DFT results

CoNiGa2 (space group P4/mmm) (P4/mmm order with 33% unlike pairs) was studied in r2SCAN, where its atomic volume equals 12 A^3/atom.
PtRh3Ca2 (space group R-3m, no. 166) (P = 7.5 GPa) was studied in HSE06, where its DOS within ~0.2 eV of EF equals 0.362 states/eV per atom.
Within HSE06, Al2SrAs2 (space group R-3m, no. 166) (remark: doubtful: it includes the strain energy of another functional's geometry) is found to have a formation energy of -0.8 eV atom⁻¹.
Within r2SCAN, Li3VO4 (space group P2/c) is found to have a directional harmonic mean hole mass ⟨1/mh*⟩⁻¹ of 1.420 mₑ.
CdSiBr6 (space group R-3) was studied in MS2, where its effective mass of electrons equals 0.37 mₑ.
BiNiV (space group P63/mmc, no. 194) was studied in PBEsol+DMFT (remark: not the ground state), where its largest long-lived d-shell local moment in the paramagnetic state equals 1.836 μB, its largest instantaneous d-electron local moment equals 2.577 μB and its ratio of the quasiparticle effective mass to the band mass equals 3.219.
HgKRbTe (space group F-43m, no. 216) was studied in r2SCAN, where its bulk modulus B equals 16 GPa.
Ga3NAs2 (space group Imm2) was studied in PBEsol, where its DOS within ~0.2 eV of EF equals 0.039 states/eV per atom.
Within MEAM (force field), Co2Ni3 (space group C2/c, no. 15) is found to have an atomic volume of 11 A^3/atom.
Within r2SCAN+rVV10, TaHf3Se8 (space group P-3m1, no. 164) is found to have a DOS within ~0.4 eV of EF of 0.233 states/eV per atom.
Within LDA, PbSnCa2AsP (space group P4mm, no. 99) is found to have a DOS within ~0.2 eV of EF of 0.241 states/eV per atom.
Within PBEsol+DMFT, CoRh8 (space group I4/mmm, no. 139) (P = 6 GPa) is found to have a largest long-lived d-shell local moment in the paramagnetic state of 0.663 μB, a largest instantaneous d-electron local moment of 1.667 μB and a ratio of the quasiparticle effective mass to the band mass of 1.354.
Within rigid-ion Morse (force field), spinel Mg2GeO4 (P = 10 GPa) is found to have an atomic volume of 10 A^3/atom. As measured, Mg2GeO4 (Fd-3m) at ambient pressure has a volume of 10.01 Å³/atom (diffraction).
Ga2ScB2N5 (space group R3m) was studied in PBEsol, where its E_onset (α = 10 μm⁻¹) equals 3.423 eV, its spectral reflectance at 589 nm equals 21.34 %, its real part of the complex refractive index at 589 nm equals 2.717, its extinction coefficient κ (λ = 589 nm) equals 0.000, its real part of the complex refractive index at 193 nm equals 2.601 and its extinction coefficient κ (λ = 193 nm) equals 1.082.
Hf3Pt2NiSi3 (space group P3m1) was studied in r2SCAN, where its bulk modulus B equals 172 GPa.
Within HSE06, Li7Au3 (space group C2/m, no. 12) is found to have a calculated band-gap energy of 0.0 eV.
Within SevenNet-l3i5 (machine-learned potential), Al4NiRh2 (space group R-3m, no. 166) (-3% biaxial strain parallel to (0001)) is found to have an atomic volume of 14 A^3/atom.
Ge7C (space group P-43m, no. 215) (-0.8% biaxial strain parallel to (111)) was studied in GFN1-xTB (tight binding), where its atomic volume equals 21 A^3/atom.
Within PET-OMat-S (machine-learned potential), Al7NiRh2Cu4 (space group C2/m, no. 12) is found to have an atomic volume of 13 A^3/atom.
Within BEEF-vdW, HgLi2GeS2Se2 (space group Fmm2, no. 42) is found to have an atomic volume of 24 A^3/atom.
Within HSE06, Cu2BiLaO4 (space group P-3m1, no. 164) is found to have a bulk modulus B of 102 GPa.
Within r2SCAN, Nb2InC MAX phase (space group P63/mmc) is found to have a DOS within ~0.2 eV of EF of 0.421 states/eV per atom.
Within rVV10, NiCo3Ir (space group Imm2, no. 44) (-1% biaxial strain parallel to (010)) is found to have a DOS within ~0.4 eV of EF of 1.377 states/eV per atom, a maximum spin magnetic moment on a single atom of 1.706 μB, an energy difference ΔE with respect to the unstrained lattice of 2.399 meV per atom and a mean biaxial stress (tension positive) of -3.314 GPa.
Al2Sr3O6 (space group R-3c, no. 167) was studied in LDA (remark: doubtful: it includes the strain energy of another functional's geometry), where its formation energy equals -3.1 eV atom⁻¹. Measurements on Al2Sr3O6 (Pa-3) find a formation enthalpy of -3544.7 kJ/mol (298 K).
CuSrTeO6 (space group P-31c, no. 163) (+1.6% biaxial strain parallel to (0001)) was studied in PBEsol, where its DOS within ~0.4 eV of EF equals 0.509 states/eV per atom, its energy difference ΔE with respect to the unstrained lattice equals 4.449 meV per atom and its mean biaxial stress (tension positive) equals 3.465 GPa.
FeSi2 (space group C2/m, no. 12) was studied in MACE-MPA-0 (machine-learned potential), where its G_VRH equals 103.9 GPa, its E_Hill equals 254.0 GPa, its relative energy vs. the Cmce polymorph equals 59.24 meV per atom, its isotropic Poisson ratio (VRH) equals 0.222, its aggregate compressional wave velocity VP equals 7.490 km s⁻¹ and its speed of sound (shear waves, polycrystal) equals 4.477 km s⁻¹. In experiments on FeSi2 (Cmce), the Young's modulus is 205 GPa.
Within PET-OMat-S (machine-learned potential), FeCoPt (space group Pnma) (on the lattice of FeCoNi) is found to have a bulk modulus B of 457 GPa.
PbSnO3 (space group C2/m) (-1.5% biaxial strain in the (001) plane) was studied in LDA, where its calculated band-gap energy equals 1.9 eV. As measured, unstrained PbSnO3 (Fd-3m) has a band gap of 2.8 eV (powder, UV-vis diffuse reflectance).
Within WC, FeSiAl (space group I4mm, no. 107) (remark: doubtful: it includes the strain energy of another functional's geometry) is found to have a formation energy of -0.4 eV atom⁻¹.
Hg2CuTi-type CoMn2Ge (-0.75% biaxial strain parallel to (001)) was studied in r2SCAN (remark: doubtful: the run may have ended in a false, metastable or unconverged electronic or spin state), where its atomic volume equals 13 A^3/atom.
PtRuGe2Si2 (space group R-3m, no. 166) was studied in r2SCAN, where its DOS within ~0.2 eV of EF equals 0.405 states/eV per atom.
Pd6MnTa (space group P4/mmm, no. 123) was studied in PBEsol+DMFT, where its largest long-lived d-shell local moment in the paramagnetic state equals 4.155 μB and its largest instantaneous d-electron local moment equals 4.225 μB.